Calculated properties

formula	symmetry	case	functional	remark	highest zone-center phonon frequency [cm-1]	expt.
L21 NbRu₂Al	-	-	PET-OMAD-S (machine-learned potential)	without LO-TO splitting	306	-
NiAs-type PdSb	-	-	DFT-PBEsol	without LO-TO splitting	206	-
CaZn2O3	I4/mmm	-	rigid-ion Morse (force field)	without LO-TO splitting	681	-
AlB2-type YB₂	P6/mmm, no. 191	-	PET-OMAD-S (machine-learned potential)	without LO-TO splitting	620	-
rock salt LaP	-	-	PBE+rVV10L	without LO-TO splitting	161	-
ScAlN2	P3m1	-1.2% biaxial strain in the (0001) plane	DFT-PBEsol	without LO-TO splitting	675	-
ScInN₂	P4/mmm, no. 123	-	PET-MAD-S 1.6 (machine-learned potential)	without LO-TO splitting	518	-
magnesite (MgCO₃)	R3̄c, no. 167	at 9 GPa	DFT-PBEsol	without LO-TO splitting	1488	MgCO3 (R-3c) at ambient pressure: highest zone-centre phonon 1446 cm⁻¹ (single crystal, Raman)
A-type La₂O₃	-	+2.4% biaxial strain in the (0001) plane	DFT-PBEsol	without LO-TO splitting	433	unstrained La2O3 (P-3m1): highest zone-centre phonon 408 cm⁻¹ (single crystal, Raman spectroscopy)
GaYN₂	P4̄m2, no. 115	-	PET-OMat-S (machine-learned potential)	without LO-TO splitting	580	-
zinc-blende CdSe	F-43m	+2.4% biaxial strain in the (001) plane	DFT-PBEsol	without LO-TO splitting	166	unstrained CdSe (zincblende, F-43m): zone-centre TO phonon 169 cm⁻¹ (300 K)
TiRhIrAl	P4mm, no. 99	-	MACE-MPA-0 (machine-learned potential)	without LO-TO splitting	341	-
LiIrGa₂	Fm3̄m, no. 225	-	PET-OMAD-S (machine-learned potential)	without LO-TO splitting	369	-
hcp Re	P63/mmc	-1.2% biaxial strain in the (0001) plane	DFT-r2SCAN	without LO-TO splitting	123	-
cubic BAs	F-43m	+3.6% uniaxial strain along [111]	PBE+D3	without LO-TO splitting	686	unstrained BAs (zinc blende, F-43m): highest zone-centre phonon 698 cm⁻¹ (single crystal, 294 K, Raman spectroscopy)
ZrVN	P4/nmm, no. 129	-	PET-OMAD-S (machine-learned potential)	without LO-TO splitting	516	-